How well do first-principles methods describe FeWCl5 (C2/c)?

Volume. Calculations give 23.25 Å³/atom with r²SCAN+U+rVV10. In the lab it is 22.21 Å³/atom (298 K, diffraction).